First-principles data

According to DFT-PBEsol, BaPd3Ni2 in P6/mmm, no. 191 (remark: without LO-TO splitting) has a highest zone-center phonon of 265 cm-1.
According to DFT-PBEsol, ScBiO4 in Cmmm, no. 65 (remark: without LO-TO splitting) has a highest zone-center phonon of 667 cm-1.
At the PET-OMat-S (machine-learned potential) level, Pb5ZnS2Te4 in Cm, no. 8 (remark: without LO-TO splitting) shows a highest zone-center phonon of 246 cm-1.
According to MACE-MPA-0 (machine-learned potential), L10 PdHg (remark: without LO-TO splitting) has a highest zone-center phonon of 141 cm-1.
At the DFT-r2SCAN level, InMn4NiSe8 in F-43m (remark: doubtful; without LO-TO splitting) shows a highest zone-center phonon of 252 cm-1.
According to PET-MAD-S 1.6+D3(BJ) (machine-learned potential), C28H20N2O2S2 in P2_1/c, no. 14 (remark: without LO-TO splitting) has a highest zone-center phonon of 3214 cm-1.
At the PET-OMat-S (machine-learned potential) level, ordered TiGa0.75Al0.25 in Pmm2, no. 25 (remark: without LO-TO splitting) shows a highest zone-center phonon of 384 cm-1.
At the DFT-r2SCAN level, Mg2FeH6 in Fm-3m, no. 225 (+6.75% shear deformation between [110] and [001]) (remark: without LO-TO splitting) shows a highest zone-center phonon of 1984 cm-1. When unstrained Mg2FeH6 (Fm-3m) is measured, the highest zone-centre phonon is 1873 cm⁻¹ (Raman and inelastic neutron scattering).